DFT results

Calculations on Hf3Zr5Zn2 intermetallic (space group Amm2) with PBEsol yield an electronic DOS in a window of about ±0.2 eV centered on the Fermi energy of 1.087 states/eV per atom.
With r2SCAN, we obtain for ScAl6BN8 (space group P3m1) a theoretical smallest direct gap of 3.426 eV.
With r2SCAN+D3(BJ), we obtain for C6H6N2O4S (space group Cc) a volume per atom of 10.0 Å3/atom. In the lab, it shows a volume of 10.65 Å³/atom (291 K, diffraction).
With PBEsol, we obtain for Cd3Pb3S2Te4 (space group P4mm) a formation energy per atom of -0.31 eV per atom.
Calculations on BiTiBaNaO6 (space group F-43m) with PBEsol yield a softest optical mode frequency at q = 0 (negative if unstable) of -102.0 cm⁻¹.
With PBEsol, we obtain for ZrRuCo4 intermetallic (space group F-43m) (under biaxial strain of +2% in the (001) plane) a crystallographic density Dx of 9.328 g/cm³, a mean nearest-neighbour (NN) spacing of 2.482 Å, a shortest Co nearest-neighbour distance of 2.354 Å, a maximum first-shell bond length around cobalt of 2.415 Å and a (001) out-of-plane strain of -1.926 %.
With LDA, we obtain for the silver sodium chloride AgNa2Cl3 (space group P-3m1) a θD from elastic constants of 253.7 K.
With HSE06, we obtain for Au4Ag2Cd3 (space group C2/m) (-2.4% biaxial strain in the (010) plane, other dimensions held) a theoretical band-gap energy of 0.00 eV.
Calculations on ZnCs2CdF6 (space group P4/mmm) (at 3 GPa) with r2SCAN yield a volume per atom of 16.0 Å3/atom.
With r2SCAN, we obtain for KTlCa2Br6 (space group R3) (on the lattice of KTlPb2Br6) an onset energy of strong light absorption (abs. coeff. 10/μm) of 4.995 eV, a reflectivity at 589 nm of 8.387 %, a refractive index at 589 nm of 1.815, an Im(ñ) at 589 nm of 0.000, a refractive index at 193 nm of 1.857 and an Im(ñ) at 193 nm of 1.155.
With r2SCAN, we obtain for Li3MgRe2Pd18 intermetallic (space group I4mm) a formation energy per atom of -0.14 eV per atom.
Calculations on Ti2Rh intermetallic (space group I4/mmm) (at 10 GPa) with HSE06 yield a volume per atom of 14.3 Å3/atom.
With PBEsol, we obtain for Cs4MgCdSn2 intermetallic (space group C2/m) an isotropic shear modulus μ (Hill approximation) of 5.41 GPa, a polycrystalline Young's modulus (Hill) of 14.07 GPa, a Poisson's ratio (Voigt–Reuss–Hill average) of 0.300, an isotropic aggregate VP of 2.121 km s⁻¹ and a vt (polycrystal) of 1.133 km s⁻¹.
With MACE-MPA-0 (machine-learned potential), we obtain for the strontium lanthanum tin oxide SrLa2SnO6 (space group R3) an incompressibility of 101 GPa.
With HSE06, we obtain for the hafnium tantalum titanium silicide Hf3Ta4TiSi4 (space group Amm2) (under biaxial strain of +1% in the (001) plane) a theoretical band-gap energy of 0.00 eV.
Calculations on the barium strontium niobium oxide BaSrNb4O12 (space group P2/m) (under biaxial strain of -1.2% in the (100) plane) with PBEsol yield a volume per atom of 13.3 Å3/atom.